We ran BEEF-vdW on hexagonal ZrAuAl [P63/mmc] and found that its V/N is 18.7 Å^3/atom.
When Y2S3 [P-3m1] is calculated with r2SCAN+rVV10, the V/N is 25.2 Å^3/atom. Experimentally, Y2S3 (P21/m) has a volume of 23.57 Å³/atom (293 K, diffraction).
We ran DFT-PBEsol on magnesite (MgCO3) (at 15 GPa) and found that its V/N is 8.3 Å^3/atom. Experiment gives MgCO3 (R-3c) at ambient pressure a volume of 9.31 Å³/atom (diffraction).
We ran DFT-r2SCAN on orthorhombic FrLiHgTeSe [C2221] and found that its V/N is 32.6 Å^3/atom.
When trigonal In3NAs2 [P3m1] (-1.5% uniaxial strain along [0001]) is calculated with DFT-PBEsol, the V/N is 23.5 Å^3/atom.
When trigonal CaLaPd2As2 [P-3m1] (+2.4% uniaxial strain along [11-20]) is calculated with PET-OMat-S (machine-learned potential), the V/N is 22.4 Å^3/atom.
We ran PET-OMAD-S (machine-learned potential) on PdPtAl4 [P4/mmm] and found that its V/N is 17.1 Å^3/atom.
We ran DFT-PBEsol on monoclinic HfSnGe2O8 [Cm] and found that its V/N is 12.2 Å^3/atom.
We ran PBE0 on tetragonal W2SO5 [P4mm] and found that its V/N is 19.1 Å^3/atom.
We ran DFT-r2SCAN on rhombohedral CaYAsS [R3m] and found that its V/N is 24.3 Å^3/atom.
We ran SOGGA on rhombohedral PbCd5Te5S [R3] and found that its V/N is 33.2 Å^3/atom.
When tetragonal FrCs4HBr4 [I4/m] is calculated with r2SCAN+rVV10, the V/N is 44.9 Å^3/atom.
We ran r2SCAN+rVV10 on trigonal Mg2Hg2Se3Te [P3m1] and found that its V/N is 29.2 Å^3/atom.
When orthorhombic AuNCO [Cmcm] is calculated with DFT-PBEsol (remark: doubtful: two programs disagree under PBEsol), the V/N is 16.6 Å^3/atom.
We ran DFT (LDA) on hexagonal Sn2CGe [P63mc] and found that its V/N is 20.8 Å^3/atom.
When orthorhombic GeSi5C2 [Amm2] (at 3 GPa) is calculated with vdW-DF3-opt2, the V/N is 14.9 Å^3/atom.
We ran DFT (LDA) on trigonal Mg2SiO4 [P-3m1] and found that its V/N is 10.1 Å^3/atom. In the lab, Mg2SiO4 (Pnma) shows a volume of 10.33 Å³/atom (298 K, diffraction).
When SC16 GaAs is calculated with DFT-PBEsol, the V/N is 20.8 Å^3/atom. In the lab, GaAs (F-43m) shows a volume of 22.59 Å³/atom (diffraction).
When tetragonal ScAlN2 [P4/nmm] is calculated with MS-PBEl, the V/N is 10.2 Å^3/atom.
We ran PBE0 on Cs2PbF6 [P-3m1] (at 1.5 GPa) and found that its V/N is 19.5 Å^3/atom.
When cubic CaAgBi [F-43m] is calculated with PET-OMat-S (machine-learned potential), the V/N is 28.5 Å^3/atom.
We ran DFT-r2SCAN on monoclinic Ga4SiO8 [C2/m] and found that its V/N is 10.5 Å^3/atom.
We ran SCAN on 2H-AgAlO2 and found that its V/N is 11.0 Å^3/atom. In the lab, it shows a volume of 11.09 Å³/atom (diffraction).
We ran SevenNet-0 (machine-learned potential) on tetragonal KLaTi2O6 [P4/mmm] and found that its V/N is 12.2 Å^3/atom.
We ran BEEF-vdW on orthorhombic HfSnO4 [Cmmm] and found that its V/N is 12.8 Å^3/atom.
We ran PET-MAD-S 1.6 (machine-learned potential) on rhombohedral In2Al5As7 [R3m] and found that its V/N is 24.4 Å^3/atom.
When monoclinic YAgS2 [C2] is calculated with DFT-r2SCAN, the V/N is 22.2 Å^3/atom.
We ran r2SCAN+D3(BJ) on monoclinic Sb4O2S2TeSe [Cm] (+2% uniaxial strain along [010]) and found that its V/N is 24.2 Å^3/atom.
When B2 CoFe [Pm-3m] (-1.2% biaxial strain in the (110) plane) is calculated with DFT-r2SCAN, the V/N is 11.2 Å^3/atom. Experimentally, unstrained CoFe (Pm-3m) has a volume of 11.66 Å³/atom (diffraction).
When orthorhombic ZrTiGe2O8 [Immm] is calculated with DFT-HSE06, the V/N is 10.4 Å^3/atom.
We ran DFT-PBEsol on rhombohedral Sc4Au3In [R-3m] (+2% biaxial strain in the (10-10) plane) and found that its V/N is 20.0 Å^3/atom.
When B-V2O5 [C2/c] is calculated with BEEF-vdW, the V/N is 10.8 Å^3/atom. In experiments on V2O5 (Pmmn), the volume is 12.65 Å³/atom (diffraction).